DFT results

At the SCAN level, Ti$_{2}$IrPtSi$_{4}$ in Pm (-1.5% biaxial strain in the (100) plane) shows a V/N of 13.8 Å³ per atom.
At the DFT-PBE level, Sr2HfTiO6 in Pmm2 shows a V/N of 13.4 Å³ per atom.
According to DFT-PBE, MgScGaC2 in P-4m2 has a V/N of 15.1 Å³ per atom.
According to DFT-PBEsol, Ti$_{2}$WAl$_{9}$ in P4/mmm (-0.8% uniaxial strain along [001]) has a V/N of 15.2 Å³ per atom.
At the PET-MAD-S 1.6 (machine-learned potential) level, RbPbI3 in Cmcm shows a V/N of 44.4 Å³ per atom.
At the DFT (LDA) level, orthorhombic magnesium silicon nitride shows a V/N of 10.5 Å³ per atom.
At the MACE-MPA-0 (machine-learned potential) level, RuCoSi$_{4}$ in P4/mmm (at 8 GPa) shows a V/N of 13.3 Å³ per atom.
At the DFT-PBEsol level, Fe$_{7}$Ru in P$\bar{6}$m2 (at 8 GPa) (remark: doubtful) shows a V/N of 10.1 Å³ per atom.
According to GFN1-xTB (tight binding), SnSi$_{5}$C$_{6}$ in P3m1 (-2% uniaxial strain along [1-100]) has a V/N of 11.5 Å³ per atom.
At the DFT-PBE level, Y$_{2}$FeSi$_{3}$ in P6$_{3}$/mmc shows a V/N of 18.6 Å³ per atom.
According to DFT (LDA), zinc-blende mercuric sulfide has a V/N of 24.7 Å³ per atom. When it is measured, the volume is 25.05 Å³/atom (diffraction).
According to PET-OMat-S (machine-learned potential), Cd2MnTe3 in Cm has a V/N of 34.8 Å³ per atom.